Simulation summary

Within HSE06, monoclinic BaH4O2Br2 (space group No. 15) is found to have a calculated E_g^dir of 5.671 eV.

Within r2SCAN, a (010)-oriented surface of orthorhombic BaPdCl4 (space group No. 60) (d_slab = 18.6 Å) is found to have a calculated E_g^dir of 1.598 eV.

Within HSE06, a (001)-oriented surface of tetragonal SrZnCl4 (space group No. 88) (d_slab = 10.7 Å) is found to have a calculated E_g^dir of 5.923 eV.

The (11-20) surface of MgPbSnS3 (space group P3m1) (7.9 Å film) was studied in r2SCAN, where its calculated E_g^dir equals 1.825 eV.

The (001) surface of NaP (space group P212121) (5.0 Å film) was studied in LDA, where its calculated E_g^dir equals 1.204 eV.

Within mBEEF, a (010)-oriented surface of orthorhombic InAlS2 (space group No. 46) (d_slab = 13.5 Å) is found to have a calculated E_g^dir of 1.529 eV.

Within SOGGA, a (010)-oriented surface of orthorhombic MgInBr3 (space group No. 62) (d_slab = 3.9 Å) is found to have a calculated E_g^dir of 3.523 eV.

A (11-20)-oriented surface of rhombohedral CaHgBr2 (space group No. 166) (d_slab = 10.4 Å) was studied in HSE12s+SOC (remark: doubtful: the result may owe much to the strain of another method's geometry), where its calculated E_g^dir equals 2.740 eV.

Within HSE06+D3(BJ), a two-dimensional structure of rhombohedral BiSbSeTe2 (space group No. 166) (3 ML) is found to have a calculated E_g^dir of 0.707 eV and a m_h* (harmonic average over directions) of 1.290 m₀.

Experimentally, GaTe0.5Se0.5 (alloy, monoclinic, C2/m) has a band gap of 1.8 eV (nanostructure, photoluminescence). monoclinic Ga2TeSe (space group No. 12) was studied in rVV10 (remark: doubtful: the gap is so narrow that the bands may be crossed or inverted), where its calculated E_g^dir equals 0.116 eV.

Within MS-PBEl, a (100)-oriented surface of monoclinic In6PSb5 (space group No. 5) (d_slab = 6.8 Å) is found to have a calculated E_g^dir of 0.399 eV.

A (110)-oriented film of Bi3SbS6 (roughly 8 angstroms thick, using the ordered phase's crystallographic axes, outermost sulfur atoms replaced by oxygen) was studied in HSEsol, where its calculated E_g^dir equals 1.706 eV.

monoclinic BaBi2O4 (space group No. 12) was studied in HISS+SOC, where its calculated E_g^dir equals 4.107 eV.

Within r2SCAN+SOC, BaZrWN4 (space group P21/m) is found to have a calculated E_g^dir of 2.217 eV.

Within r2SCAN, a (110)-oriented surface of tetragonal HgZnSe2 (space group No. 122) (d_slab = 8.3 Å) is found to have a calculated E_g^dir of 1.449 eV.

Within LDA, a two-dimensional structure of rhombohedral LaFAt2 (space group No. 160) (layer count 1) is found to have a calculated E_g^dir of 2.048 eV.

A two-dimensional structure of monoclinic Hf2S3Se (space group No. 11) (layer count 1) was studied in rVV10, where its calculated E_g^dir equals 1.012 eV.

A (100)-oriented surface of tetragonal AgTlI2 (space group No. 140) (d_slab = 8.2 Å) was studied in HSE06, where its calculated E_g^dir equals 2.534 eV.

Within HSE06, the (110) surface of Na3BrI2 (space group I4/mmm) (6.3 Å film) is found to have a calculated E_g^dir of 4.994 eV.

Within PBEsol, a (110)-oriented film of CsSnS3 (thickness of about 7 Å, with substitution of the outermost S by O) is found to have a calculated E_g^dir of 2.053 eV.

Within HISS, a (001)-oriented surface of monoclinic ZnWO4 (space group No. 14) (d_slab = 7.7 Å) is found to have a calculated E_g^dir of 4.377 eV.

IrSbAs (space group P21/c) was studied in LDA, where its calculated E_g^dir equals 0.814 eV.

Within TPSS, a (100)-oriented surface of tetragonal In2AlPAs2 (space group No. 119) (d_slab = 4.2 Å) is found to have a calculated E_g^dir of 1.795 eV.

Measurements on bulk GaSe (phase not stated) find a smallest direct gap of 2.11 eV (77 K, at zone centre, electroreflectance). Within HSE06+D3(BJ), a two-dimensional structure of monoclinic GaSe (space group No. 12) (2 ML) is found to have a calculated E_g^dir of 2.691 eV.

As measured, bulk RbCaF3 (perovskite, Pm-3m) has a band gap of 10.8 eV (impurity luminescence excitation spectrum). A (100)-oriented surface of tetragonal RbCaF3 (space group No. 127) (d_slab = 12.5 Å) was studied in SCAN+rVV10, where its calculated E_g^dir equals 6.440 eV.

InGa2PSb2 (space group Cm) was studied in HSE06, where its calculated E_g^dir equals 0.517 eV.

A sheet of Mo2SSe2Te (space group Cm) (4 layers) was studied in HSE06+D3, where its calculated E_g^dir equals 1.256 eV.

Within HSE06, the (100) surface of CdZn2Te3 (space group Cmc21) (13.1 Å film) is found to have a calculated E_g^dir of 2.518 eV.

A (010)-oriented surface of monoclinic Pb4SnSTe4 (space group No. 8) (d_slab = 4.6 Å) was studied in LDA, where its calculated E_g^dir equals 1.047 eV.

Within HSE06, a (11-20)-oriented surface of trigonal Cd2ZnSSe2 (space group No. 156) (d_slab = 4.1 Å) is found to have a calculated E_g^dir of 3.052 eV.

Experimentally, bulk FeAsSe (arsenopyrite type, P21/c) has a band gap of 0.6 eV (ceramic, thermal gap, from resistivity at 600-900 K, resistivity vs temperature). Within HSE06, a (010)-oriented surface of arsenopyrite-type FeAsSe (d_slab = 14.5 Å) is found to have a calculated E_g^dir of 1.042 eV.

Within HSE06, a (100)-oriented surface of monoclinic GaI2 (space group No. 5) (d_slab = 8.2 Å) is found to have a calculated E_g^dir of 3.562 eV.